According to r2SCAN+rVV10, CsHg2Se3 (C2) has a volume per atom of 32.9 Å^3/atom. According to r2SCAN meta-GGA, the lithium magnesium silver carbide LiMg₂AgC₆ (Cm) has a volume per atom of 15.5 Å^3/atom. According to r2SCAN+rVV10, Cs2LiYBi2 (P42/nmc) has a volume per atom of 39.7 Å^3/atom. According to r2SCAN meta-GGA, the thorium tantalum oxide Th₂Ta₆O₁₉ (P6₃/mcm) has a volume per atom of 13.1 Å^3/atom. At the r2SCAN meta-GGA level, PtRh2O4 (P2/c) shows a volume per atom of 13.1 Å^3/atom. According to r2SCAN meta-GGA, CdUO4 (R-3m) has a volume per atom of 12.6 Å^3/atom. Measurements on CdUO4 (Cmmm) find a volume of 14.09 Å³/atom (diffraction). At the DFT (PBE) level, scandium monogermanide (ScGe) (Pnma) shows a volume per atom of 19.3 Å^3/atom. At the r2SCAN meta-GGA level, Ba2ScOsO6 (I4/mmm) shows a volume per atom of 13.6 Å^3/atom. At the r2SCAN+U level, NiCsPO₄ (Pna2₁) shows a volume per atom of 16.3 Å^3/atom. According to DFT (PBE), LiInO2 (I41/amd) has a volume per atom of 11.4 Å^3/atom. According to DFT (PBE), PdPtAu intermetallic (P4mm) has a volume per atom of 16.2 Å^3/atom. According to DFT (PBE), half-Heusler CoHfSb (F-43m) has a volume per atom of 18.6 Å^3/atom. According to r2SCAN meta-GGA, the lithium iron nitride Li₈Fe₃N₆ (Ibam) has a volume per atom of 9.5 Å^3/atom. According to r2SCAN meta-GGA, ScCuBaTeS₂ (Cmcm) has a volume per atom of 25.4 Å^3/atom. At the r2SCAN meta-GGA level, BaZrBi intermetallic (I4/mmm) shows a volume per atom of 38.0 Å^3/atom. According to r2SCAN meta-GGA, rhenium tetrafluoride (ReF₄) (C2/m) has a volume per atom of 16.1 Å^3/atom. At the r2SCAN meta-GGA level, potassium ferrate(V) (K₃FeO₄) (Pnma) shows a volume per atom of 16.9 Å^3/atom. When it is measured, the volume is 17.15 Å³/atom (diffraction). According to r2SCAN meta-GGA, magnesium cyanamide (MgCN₂) (R-3m) has a volume per atom of 10.9 Å^3/atom. According to r2SCAN+D4, HPO3 (P21) has a volume per atom of 10.9 Å^3/atom. According to r2SCAN meta-GGA, CsNi₃Sn₅ intermetallic (P6/mmm) has a volume per atom of 26.1 Å^3/atom. According to r2SCAN+rVV10, bismuth zinc oxyborate (Bi₂ZnB₂O₇) (P-42₁m) has a volume per atom of 11.4 Å^3/atom. In the lab, Bi2ZnB2O7 (Pba2) shows a volume of 12.13 Å³/atom (293 K, diffraction). At the DFT (PBEsol) level, the copper nickel sulfide Cu₃NiS₄ (I-42m) shows a volume per atom of 16.5 Å^3/atom. At the HSE06 hybrid DFT level, HfRb₂O₂F₂ (I4/mmm) shows a volume per atom of 17.6 Å^3/atom. At the r2SCAN meta-GGA level, BaZnBi₂ intermetallic (I4/mmm) shows a volume per atom of 32.4 Å^3/atom.